First-principles data

Calculations on KAlBiH [P3m1, no. 156] with TM yield a cell volume per atom of 25 Å³/atom. Calculations on Lu2AgC [R-3m] with AM05 yield a cell volume per atom of 19 Å³/atom. With PET-OMAD-S (machine-learned potential), we obtain for GeHfO3 [P21/m] a cell volume per atom of 13 Å³/atom. Calculations on Zn3AsBr3 [Pm, no. 6] with r2SCAN+D3(BJ) yield a cell volume per atom of 27 Å³/atom. Calculations on SrBi2O4 [C2/m] (-2% uniaxial strain along [001]) with rVV10 yield a cell volume per atom of 18 Å³/atom. Calculations on Mo8FeW [P-1, no. 2] with PBEsol (remark: not the ground state) yield a cell volume per atom of 15 Å³/atom. With r2SCAN, we obtain for Nb2CrMn [Fm-3m] (+2% uniaxial strain along [001]) a cell volume per atom of 15 Å³/atom. With OFR2, we obtain for PtAg3 [Pm-3m, no. 221] (P = 8 GPa) a cell volume per atom of 15 Å³/atom. With PBEsol, we obtain for FeAl [Imma] (at 2 GPa) a cell volume per atom of 12 Å³/atom. Experimentally, FeAl (Pm-3m) at ambient pressure has a volume of 12.32 Å³/atom (diffraction). With r2SCAN, we obtain for Ca2GaSbO6 [C2/m, no. 12] a cell volume per atom of 12 Å³/atom. Calculations on Cu2ZnSnS4 [P-42m] with MACE-MPA-0 (machine-learned potential) yield a cell volume per atom of 20 Å³/atom. Measurements on Cu2ZnSnS4 (I-4) find a volume of 20.02 Å³/atom (293 K, diffraction). Calculations on CaZnOS [P63mc] with PBEsol yield a cell volume per atom of 17 Å³/atom. Calculations on Sr4SbPBr2 [I-4m2, no. 119] with MS-B86bl yield a cell volume per atom of 36 Å³/atom. With r2SCAN, we obtain for GdSiO [C2/m] a cell volume per atom of 18 Å³/atom. With PBEsol+D3(BJ), we obtain for Al3GaSb2Bi2 [Fmm2, no. 42] a cell volume per atom of 29 Å³/atom. Calculations on Sc4O4I3Br [Cm] with r2SCAN+D3(BJ) yield a cell volume per atom of 22 Å³/atom.